Computed values

| Formula | Space group | Case | expt. | Theory | Remark | Result |
|---|---|---|---|---|---|---|
| trigonal MgH2 | P-31m, trigonal | - | - | hybrid DFT (HSE06) | - | net magnetic moment μ 0.0 μB/atom |
| orthorhombic ordered Cs0.25Rb0.75IrTaO6 | Pmm2, orthorhombic | - | - | DFT (r2SCAN) | - | largest site-resolved magnetic moment 1.00 μB; μ0M 0.00 T; magnetic energy difference ΔE = E_other − EFM (lowest-energy other order) -12 meV per magnetic atom |
| rhombohedral PbBi3 | R-3m, rhombohedral | - | - | r2SCAN+rVV10 | - | mass per unit volume 10.33 g/cc; E_hull (compound itself excluded from the hull) 61 meV atom⁻¹; cohesive energy 2.62 eV atom⁻¹; D(EF) 0.68 per eV per atom |
| AgAuZn2 | Fm-3m | - | - | DFT (r2SCAN) | - | resistivity ρ at 300 K 7 μΩ-cm |
| trigonal Ce2O2Se | P-3m1, trigonal | temperature: 300 | - | Boltzmann equation in PET-OMat, on a structure that the potential relaxed and DFT didn't | - | coherence (tunnelling) conductivity normalised to total κL at 300 K (BTE, MLIP force constants) 1.34 %; four-phonon scattering rate normalized to the total rate for heat-carrying phonons at 300 K (BTE with MLP force constants) 5.1 %; phonon mean free path at 50% cumulative lattice thermal conductivity at 300 K (BTE, machine-learning potential) 37.2 nm; MLIP lattice thermal conductivity in the a direction at 300 K from the phonon BTE 6.54 W/mK; lattice thermal conductivity along the b axis at 300 K from the Boltzmann transport equation with a machine-learning potential 6.54 W/mK; c-axis phonon thermal conductivity κph at T = 300 K (Boltzmann transport equation, MLFF) 6.01 W/mK |
| monoclinic ordered GeSe0.5S0.5 | P21/m, monoclinic | - | GeSe0.5S0.5 (alloy, Pnma): band gap 1.28 eV (optical absorption) | hybrid DFT (HSE06) | - | calculated band gap 1.5 eV |
| tetragonal BeGa2SnAs4 | I-4, tetragonal | - | - | DFT (r2SCAN) | - | mass per unit volume 5.21 g/cc; E_hull (compound itself excluded from the hull) 3 meV atom⁻¹; cohesive energy 3.36 eV atom⁻¹ |
| monoclinic TlSbSe2 | P21/c, monoclinic | temperature: 300 | - | Boltzmann equation in r2SCAN+rVV10 | - | isotropically averaged lattice contribution to the thermal conductivity at 300 K (vdW-corrected r2SCAN) 0.43 W/mK; lowest directional κL at 300 K (r2SCAN, phonon BTE) 0.31 W/mK; lattice thermal conductivity anisotropy ratio κ_max/κ_min at 300 K (BTE, r2SCAN) 1.89; mean relative phonon linewidth at 300 K (BTE, r2SCAN) 5.51 %; ratio of coherence conductivity κc to total lattice thermal conductivity κL at 300 K (BTE with the r2SCAN functional) 28.79 % |
| monoclinic Lu2Zr4O11 | Cm, monoclinic | - | - | G₀W₀@r2SCAN (with r2SCAN's spin-orbit coupling added) | - | calculated Eg^dir (G0W0+SOC) 6.11 eV; calculated energy of the minimum direct gap above Eg in G₀W₀ with SO coupling 0.14 eV |
| Pb2Ni3O8 | C2/m | - | - | r2SCAN+U | - | calculated band gap 0.6 eV |
| orthorhombic CaMnO3 | Cmcm, orthorhombic | - | - | r2SCAN+U with independent particles and r2SCAN+U's gap | - | polarization anisotropy of the absorption onset 0.31 eV; ε∞ (IPA) 6.72; absorption coefficient at 589 nm 8.98 per μm; photovoltaic efficiency limit for an absorber thickness of 50 nm 11.7 % |
| tetragonal ordered Ga0.5Al0.5Sb | I-42d, tetragonal | - | - | r2SCAN+rVV10 | - | net magnetic moment μ 0.0 μB/atom |
| tetragonal ordered Sn0.25Ge0.25Si0.5 (001) surface | I-42d, tetragonal | - | - | DFT (r2SCAN) | - | surface energy 1.1 J/m2 |
| orthorhombic Lu3SnSe2 | Immm, orthorhombic | - | - | DFT (r2SCAN) | - | formation enthalpy -1.5 eV atom⁻¹ |
| orthorhombic Sc8Zn3B12 | Imm2, orthorhombic | - | - | DFT (r2SCAN) | - | calculated band gap 0.0 eV |
| rock-salt SnP | Fm-3m | - | density 5.86 g/cm³ (NaCl type, high-pressure phase quenched to ambient, powder X-ray diffraction) | DFT (r2SCAN) | - | mass per unit volume 5.81 g/cc; E_hull (compound itself excluded from the hull) 56 meV atom⁻¹; cohesive energy 3.32 eV atom⁻¹; D(EF) 0.30 per eV per atom |
| fluorite-type AuAl2 (331) surface | - | - | - | DFT (r2SCAN) | - | surface energy 1.3 J/m2 |
| orthorhombic Ta2AgB3 | Pmmn, orthorhombic | - | - | r2SCAN+rVV10 | - | mass per unit volume 12.52 g/cc; E_hull (compound itself excluded from the hull) 89 meV atom⁻¹; cohesive energy 7.05 eV atom⁻¹; D(EF) 0.28 per eV per atom |
| rhombohedral CrV(BO3)2 | R-3, rhombohedral | - | - | r2SCAN+U | - | net magnetic moment μ 0.5 μB/atom |
| tetragonal Rb2Sn4TeCl8 | I4/m, tetragonal | - | - | HSEsol, of the electrons alone, at long wavelengths | - | birefringence 0.437; index of refraction (n) 1.978 |
| PdH | Fm-3m | - | cohesive energy 3.29 eV per atom | DFT (r2SCAN) | - | mass per unit volume 10.33 g/cc; cohesive energy 3.27 eV atom⁻¹; D(EF) 0.225 per eV per atom |
| NdN | P63mc | - | - | hybrid DFT (HSE06) | 4f levels left out | calculated minimum direct energy gap 2.57 eV |
| orthorhombic BaSr2CaSnSeS4 | Cmc21, orthorhombic | - | - | r2SCAN+rVV10 | - | formation enthalpy -2.0 eV atom⁻¹ |
| monoclinic Mo3Sb2Te3 | C2/m, monoclinic | - | - | r2SCAN+rVV10 | - | net magnetic moment μ 0.0 μB/atom |